1. ordered InSe$_{0.5}$S$_{0.5}$, atomically thin sheet: HSE03 calculated energy gap 2.19 eV
2. ScGe$_2$SbTe$_5$ [#156], +2% equibiaxial strain in (0001): HSEsol calculated energy gap 0.60 eV
3. MnCoLuO$_4$ [#160], -1.5% equibiaxial strain in (0001): WC calculated energy gap 0.00 eV
4. Ba2SbTaO6 [Fm-3m]: TPSS calculated energy gap 1.76 eV
5. TaNiSi2 [Pmn21], on the lattice of HfNiSi2: LDA (VWN) calculated energy gap 0.00 eV
6. ordered Hf$_{0.25}$Zr$_{0.5}$Ti$_{0.25}$N [#25], ε_[100] = +1.5%, uniaxial: PW91 calculated energy gap 0.00 eV
7. CSi$_9$ [#82]: HSE06@PBE calculated energy gap 1.37 eV
8. fcc Cu, ε_[111] = +2%, uniaxial: PW91 calculated energy gap 0.00 eV [lab value: unstrained Cu (Fm-3m): band gap 0 eV (a metal, no gap)]
9. SnCuO$_3$ [#148], constrained to the MnSnO$_3$ lattice: DFT (LDA) calculated energy gap 0.00 eV
10. CdPbS$_2$ [#156], pressure: 1.5 GPa: GLLB-SC calculated energy gap 2.42 eV
11. ordered Ba$_{0.5}$Ca$_{0.5}$TiO$_3$ [#123], constrained to the BaCaHf$_2$O$_6$ lattice: DFT (PBE) calculated energy gap 1.52 eV
12. SnInAg [#8], constrained to the CuInSn lattice: DFT (PBEsol) calculated energy gap 0.00 eV